Computed values

formula; symmetry; case; method; remark; volume [Å^3/atom]; observed
GeSi5; I-4m2, #119; under 2 GPa; DFT (LDA); -; 20; -
GeMgO6Sc2; P-3m1, #164; biaxial ε_∥ = -0.8%, (0001) plane; DFT-r2SCAN; -; 12; -
CGe2Si3; I-4m2, #119; uniaxial [110] strain of -1.2%; DFT-r2SCAN; -; 17; -
ClHNa2O; P2_1/m, #11; -; DFT-r2SCAN; -; 15; -
ZnHgSe2; Cm; -; DFT-HSE06; -; 26; -
PtAgCu2; P4mm; -; vdW-DF2; -; 16; -
Cu5Si; Cmmm; -; DFT-r2SCAN; -; 12; -
FePb2; Fmmm; -; DFT-PBEsol; -; 21; -
antiperovskite InLa3O; -; under 1.5 GPa; MS-PBEl; -; 26; -
Se3Sn2Sr; P-3m1, #164; -; WC; -; 28; -
In3Ru; P4_2/mnm, #136; uniaxial [110] strain of +1.6%; MACE-MPA-0 (machine-learned potential); -; 23; -
Fe2Gd; Fd-3m, #227; -; DFT-PBEsol; not the ground state; 15; -
AlC2MgMo4; P-6m2, #187; -; r²SCAN+SOC; -; 14; -
high-temperature Ge3Ru2; -; biaxial ε_∥ = +3%, (001) plane; DFT-HSE06; -; 16; unstrained Ge3Ru2 (P-4c2): volume 14.76 Å³/atom (diffraction)
Au3InSc4; R-3m, #166; -; DFT-PBEsol; -; 20; -
AgScSe2; I-42d, #122; -; AM05; -; 27; -
ClLuO4Sb2; P4/mmm, #123; biaxial ε_∥ = +2.4%, (100) plane; r²SCAN+D3(BJ); -; 16; -
bcc F6S; Im-3m, #229; -; MACE-MPA-0+D3(BJ) (machine-learned potential); -; 15; F6S (C2/m): volume 12.64 Å³/atom (diffraction)
BrClH2Na4O2; Pm, #6; -; PBEsol+D3; -; 15; -
LaZr3Al8; P3m1; -; DFT-r2SCAN; -; 19; -
O6Sr2TiZr; Pm, #6; -; DFT-PBEsol; -; 17; -
NiRhZn2; I4/mmm, #139; -; DFT-HSE06; -; 13; -
NbNiTa; Ima2, #46; -; MS-PBEl; -; 15; -
CsH4KRb2; P4/mmm, #123; -; MS1; -; 29; -
As2Mo; C2/m, #12; initial structure: C2; DFT-PBEsol; -; 17; As2Mo (C2): volume 16.77 Å³/atom (diffraction)
FeNi2Ge; Fm-3m; -; DFT-HSE06; -; 12; -
Co4CuNb3; I4/mmm, #139; -; DFT-r2SCAN; -; 13; -
V; Im-3m; -; DFT (LDA); -; 13; volume 13.82 Å³/atom (diffraction)
BiSbAlS4Br; Cm; -; r²SCAN+D3(BJ)-ATM; -; 24; -
AlMo2O8Tl; P-3m1, #164; -; mBEEF; -; 17; -
CuRhScZr; F-43m, #216; under 6 GPa; DFT-PBEsol; -; 16; -
InMg2Ni3; R-3m, #166; -; PET-OMat-S (machine-learned potential); -; 15; -